compound	symmetry	theory	remark	average volume per atom [A^3/atom]	experimental value
alpha-cristobalite SiO2	P4_12_12, no. 92	MACE-MPA-0+D3(BJ) (machine-learned potential)	-	14	volume = 14.36 Å³/atom (301 K, diffraction)
WCrO6	Amm2, no. 38	GGA-PBEsol	doubtful	13	-